Computed values

O8PbSnSrTi2 (Cm, No. 8) by PBEsol => calculated band gap 2.17 eV
intermetallic Nb3Mo5 (C2, No. 5) by r²SCAN => density of states within about 0.2 eV of the Fermi energy 0.502 states/eV per atom
intermetallic Au3AgNi2 (P4/mmm, No. 123) by PBEsol+SOC => calculated band gap 0.00 eV
intermetallic YPb2 (Cmcm, No. 63), +0.75% (100) biaxial strain by PBEsol => atomic volume 27.7 Å3/atom; vs measured: unstrained YPb2 (Cmcm): volume 27.77 Å³/atom (diffraction)